DFT results

bcc Rb; DFT-r2SCAN; atomic volume: 94.6 Å^3/atom; vs measured: volume 88.23 Å³/atom (77 K, diffraction)
γ-MoC (#187), at 5 GPa; DFT-PBEsol; electron-phonon resistivity at 300 K: 7.2 micro-ohm cm; vs measured: MoC (hexagonal) at ambient pressure: resistivity 50 μΩ cm
B2 HfRu; DFT-r2SCAN; atomic volume: 16.9 Å^3/atom; vs measured: volume 16.90 Å³/atom (diffraction)
BaAuSb (#194); DFT (LDA); atomic volume: 29.2 Å^3/atom; vs measured: volume 30.23 Å³/atom (diffraction)